Calculated properties

According to PBEsol, HgZrNSb (P3m1) has an avg. Fermi velocity vF of 2.631 10⁵ m/s.
At the PBE+D3(BJ) level, BiSb3Se4Te2 (#6) shows a calculated direct band gap of 0.235 eV.
At the PBE+U level, Eu5Ga2B8 (P4/mbm) shows a magnetization M of 2.43 μ_B/atom.
At the LDA level, α-CsPbI3 (at a pressure of 1 GPa) shows a cell volume per atom of 45.0 Å³ per atom. In the lab, CsPbI3 (Pnma) at ambient pressure shows a volume of 44.39 Å³/atom (293 K, diffraction).
At the vdW-DF-cx level, rock-salt ZrN (Fm-3m) shows a density of states within about 0.2 eV of the Fermi energy of 0.327 states/eV per atom, an avg. Fermi velocity vF of 10.43 10⁵ m/s, a G_VRH of 161.6 GPa, a Young's modulus E in the Hill approximation of 404.9 GPa, a second-order elastic constant C11 of 594.3 GPa and a second-order elastic constant C12 of 112.7 GPa. Measurements on ZrN (Fm-3m) find a shear modulus of 160 GPa, a Young's modulus of 495 GPa (fcc), a C11 of 471 GPa (rock salt) and a C12 of 88 GPa (295 K, neutron scattering).
At the PET-OMAD-S (machine-learned potential) level, In2AsSb (P3m1) (at 4.5 GPa) shows a lowest zone-center optical phonon frequency (negative if imaginary) of 26.77 1/cm.
According to LDA, SiGe (#25) has a calculated band-gap energy of 0.41 eV. As measured, Si0.5Ge0.5 (alloy, amorphous) has an optical gap of 1.43 eV (film, hydrogenated a-Si,Ge:H, about 50 at.% Ge, magnetron sputtered, Tauc plot).
According to PET-OMAD-S (machine-learned potential), Al4P2AsSb (Pmm2) has a cell volume per atom of 23.0 Å³ per atom.
At the PBE level, PbAg2ZrTe4 (#35) (lattice fixed to that of BaAg2ZrTe4) shows an orientationally averaged effective hole mass (harmonic average) of 0.840 m_0.
At the LDA level, TiVO4 (#14) (-1% (001) biaxial strain) shows a density of states within about 0.4 eV of the Fermi energy of 0.433 states/eV per atom, a degree of spin polarisation around EF of 86.97 % and a maximum spin magnetic moment on a single atom of 1.035 μB.
At the PBEsol level, CdBe4Se5 (#119) shows a crystallographic density Dx of 4.783 g/cm³, an average nearest-neighbor distance of 2.273 angstrom, an a of 3.721 angstrom, a c lattice constant of 27.24 angstrom and an average distance from the Be site to its 4 nearest neighbors of 2.242 angstrom.
According to HSE06, BaSrHf2O6 (R3m) has a calculated direct band gap of 5.233 eV.
At the MACE-MPA-0 (machine-learned potential) level, ZrSiC2 (#156) shows a lowest zone-center optical phonon frequency (negative if imaginary) of 126.7 1/cm.
According to MS2, an atomically thin sheet of SnO has an electron affinity (EA) of 2.56 eV.
According to HSE06@PBE, ZnSiN2 (R3m) has a calculated direct band gap of 2.057 eV.
At the PBE level, CoNi3B2 (#42) (+3% uniaxial strain parallel to [001]) shows an a of 4.200 angstrom, a length of lattice vector b of 6.976 angstrom, a c lattice constant of 7.254 angstrom, a crystallographic density Dx of 8.020 g/cm³, an average nearest-neighbor distance of 2.127 angstrom and a shortest bond length from Co to its first coordination sphere of 2.113 angstrom.